Simulation summary

SevenNet-0 (machine-learned potential) run on orthorhombic Sr3SnO4 (Amm2) finished: volume = 17.8 Å³ per atom
GGA-PBEsol run on Ba2LaNbO6 (I4/m), +0.8% uniaxial strain along [100] finished: volume = 15.8 Å³ per atom; vs experiment: unstrained Ba2LaNbO6 (C2/m): volume 16.10 Å³/atom (diffraction)
r²SCAN run on hexagonal MnB2 (P6_3/mmc) finished: volume = 7.9 Å³ per atom; vs experiment: MnB2 (P6/mmm): volume 7.92 Å³/atom (diffraction)
GGA-PBEsol run on cubic Zn6ZrO8 (Fm-3m) finished: volume = 10.7 Å³ per atom
rVV10 run on 1T-TiTe2 finished: volume = 28.0 Å³ per atom; vs experiment: volume 26.76 Å³/atom (diffraction)
HSE run on monoclinic MgPt2Co (C2/m) finished: volume = 14.8 Å³ per atom
DFT-LDA run on cubic HfFeCoGa (F-43m) finished: volume = 12.7 Å³ per atom
vdW-DF3-opt2 run on hexagonal BCl3 (P6_3/m), at 2 GPa finished: volume = 21.1 Å³ per atom; vs experiment: BCl3 (P63/m) at ambient pressure: volume 26.21 Å³/atom (diffraction)
GGA-PBEsol run on monoclinic BaS3 (C2/m) finished: volume = 23.9 Å³ per atom; vs experiment: BaS3 (P21212): volume 24.16 Å³/atom (diffraction)
GFN1-xTB (tight binding) run on zinc-blende AlAs (F-43m), at 4.5 GPa finished: volume = 20.5 Å³ per atom; vs experiment: AlAs (F-43m) at ambient pressure: volume 22.67 Å³/atom (diffraction)
r2SCAN+D3(BJ)-ATM run on rhombohedral Sr3W2O9 (R-3m) finished: volume = 12.7 Å³ per atom
r²SCAN run on tetragonal AcAgOSe (P4/nmm), biaxially strained by +1% in the (110) plane finished: volume = 21.7 Å³ per atom
r2SCAN+SOC run on W5MoSi2 (P-4m2) finished: volume = 14.8 Å³ per atom
mBEEF run on hexagonal RuB (P6_3/mmc) finished: volume = 9.9 Å³ per atom
PET-OMat-S (machine-learned potential) run on KNaZn2P2 (P-3m1) finished: volume = 22.8 Å³ per atom
PET-OMat-S (machine-learned potential) run on monoclinic Sr4Au (P2/m) finished: volume = 48.4 Å³ per atom
SevenNet-l3i5 (machine-learned potential) run on triclinic Cs3CuF6 (P-1), at 2 GPa (remark: doubtful) finished: volume = 20.1 Å³ per atom
MS1 run on tetragonal KCuCl2 (I-42d), biaxially strained by -0.75% in the (001) plane finished: volume = 24.8 Å³ per atom
r²SCAN run on tetragonal CoRh2Ir (I-4m2) finished: volume = 13.3 Å³ per atom
SCAN run on tetragonal ZrMoN (P4/nmm) finished: volume = 13.4 Å³ per atom
GGA-PBEsol run on rhombohedral La4Ti3O12 (R-3), biaxially strained by -1.2% in the (11-20) plane finished: volume = 11.9 Å³ per atom; vs experiment: unstrained La4Ti3O12 (R-3): volume 12.33 Å³/atom (diffraction)
GGA-PBEsol run on tetragonal Sc2HfSnC (P4/mmm) finished: volume = 17.8 Å³ per atom
GGA-PBEsol run on trigonal ScAl5N6 (P3m1), biaxially strained by +1.5% in the (0001) plane finished: volume = 11.3 Å³ per atom
WC run on trigonal SrLaZn3In (P3m1) finished: volume = 24.6 Å³ per atom
r²SCAN run on tetragonal RbNaLi2Se2 (P4mm) finished: volume = 24.7 Å³ per atom
DFT-LDA run on MgSe2 (C2/m) finished: volume = 23.8 Å³ per atom
MACE-MPA-0 (machine-learned potential) run on rhombohedral CoPt2Al4 (R-3m), biaxially strained by +2.4% in the (0001) plane finished: volume = 15.4 Å³ per atom
TM run on BaSnO3 (R-3) finished: volume = 16.2 Å³ per atom; vs experiment: BaSnO3 (Pm-3m): volume 13.87 Å³/atom (diffraction)
OFR2 run on hexagonal LiCl (P6_3mc) finished: volume = 19.7 Å³ per atom; vs experiment: LiCl (Fm-3m): volume 17.00 Å³/atom (diffraction)
HISS run on tetragonal ordered Sn0.5Ge0.5As (I-42d) (remark: doubtful: it relaxed to a cell whose proportions differ from the given one's by over 8%) finished: volume = 25.1 Å³ per atom
r²SCAN run on monoclinic La6N4SeS (C2/m) finished: volume = 21.1 Å³ per atom
r²SCAN run on tetragonal ordered Si0.5Ge0.5O2 (I-4m2) finished: volume = 9.4 Å³ per atom